{"formula": "Bi2FeAlO6", "sg": "P4/mmm, tetragonal", "xc": "DFT (PBEsol)", "cell volume per atom [Å³/atom]": 10.7}
{"formula": "LiAs", "sg": "P4/mmm", "xc": "PET-MAD-S 1.6 (machine-learned potential)", "elastic stiffness constant C44 [GPa]": 4.89, "Poisson's ratio (Voigt–Reuss–Hill average)": 0.379}
{"formula": "ZrTiN2", "sg": "P4/mmm, tetragonal", "xc": "DFT (PBEsol)", "Debye temperature derived from elastic moduli [K]": 772.9}
{"formula": "C15 ZrFe2", "sg": "Fd-3m, cubic", "measured": "saturation moment per atom = 1.04 μB (cubic Laves, polycrystal, 4.2 K, saturation magnetization)", "xc": "DFT (PBEsol)", "net magnetization [μB/atom]": 0.98}
{"formula": "GeHg2SnO5", "sg": "P3m1", "case": "at 3 GPa", "xc": "WC", "average DOS within approximately ±0.2 eV of the Fermi level [states/eV per atom]": 0.156}
{"formula": "HfZrRe2Si2", "sg": "Pm, monoclinic", "xc": "optB86b-vdW", "calculated electronic band gap [eV]": 0.00}
{"formula": "Li2NiMn3O8", "sg": "R-3m, rhombohedral", "case": "ε_biax = +0.5% in the (0001) plane", "measured": "unstrained LiNi0.5Mn1.5O4 (cation-ordered cubic spinel, P4332): saturation moment per atom = 0.4571 μB (powder, 2 K, VSM magnetization isotherm)", "xc": "LDA+U", "remark": "not the ground state", "net magnetization [μB/atom]": 0.79}
{"formula": "Ti3MoSi3Ge", "sg": "Pmm2, orthorhombic", "case": "+2.4% equibiaxial strain in (100), other strain components zero", "xc": "WC", "average DOS within approximately ±0.2 eV of the Fermi level [states/eV per atom]": 0.633}
{"formula": "Fe2PCl", "sg": "P4mm, tetragonal", "xc": "rev-vdW-DF2", "average DOS within approximately ±0.2 eV of the Fermi level [states/eV per atom]": 0.672, "Fermi-surface average of v_F [10⁵ m/s]": 2.321, "degree of spin polarisation around E_F [%]": -23.65, "maximum site-projected spin moment [μB]": 2.077}
{"formula": "anatase HfO2", "sg": "I4_1/amd, tetragonal", "case": "+1% equibiaxial strain in (001), other strain components zero", "xc": "DFT-LDA", "CBM effective mass [m0]": 0.59}
{"formula": "HfNbCN", "sg": "P4/mmm, tetragonal", "xc": "SevenNet-l3i5 (machine-learned potential)", "cell volume per atom [Å³/atom]": 11.6}
{"formula": "Sn2Si", "sg": "Imm2, orthorhombic", "xc": "r2SCAN meta-GGA", "formation energy per atom [eV atom⁻¹]": 0.12}
{"formula": "CsLaAu4O8", "sg": "I-4, tetragonal", "xc": "MACE-MPA-0+D3(BJ) (machine-learned potential)", "lowest optical-branch frequency at the BZ center (negative for an imaginary mode) [1/cm]": 83.71}
{"formula": "CoAu2CuSn4", "sg": "P2/m, monoclinic", "case": "uniaxial strain ε = +1.5% along [001]", "xc": "SevenNet-l3i5 (machine-learned potential)", "energy difference ΔE with respect to the unstrained lattice [meV per atom]": 0.717, "stress along the uniaxial loading direction (positive for tension) [GPa]": 0.737}
{"formula": "InGaPAs", "sg": "Pmm2", "xc": "DFT (PBE)", "cell volume per atom [Å³/atom]": 25.0}
{"formula": "ZrTi3O8", "sg": "C222, orthorhombic", "xc": "PET-OMat-S (machine-learned potential)", "cell volume per atom [Å³/atom]": 12.4}